θ-Al2Cu / EAM (force field) / atomic volume: 16 Å³ per atom [experimental value: volume = 14.96 Å³/atom (diffraction)]
CuF6P (Fm-3m) / PET-MAD-S 1.6 (machine-learned potential) / atomic volume: 14 Å³ per atom
β-BMo, +0.8% isotropic strain within the (001) plane / HSE06 / atomic volume: 10 Å³ per atom [experimental value: unstrained BMo (I41/amd): volume = 10.23 Å³/atom (diffraction)]
Gd2La2ON3 (Pm) / SevenNet-l3i5 (machine-learned potential) / atomic volume: 17 Å³ per atom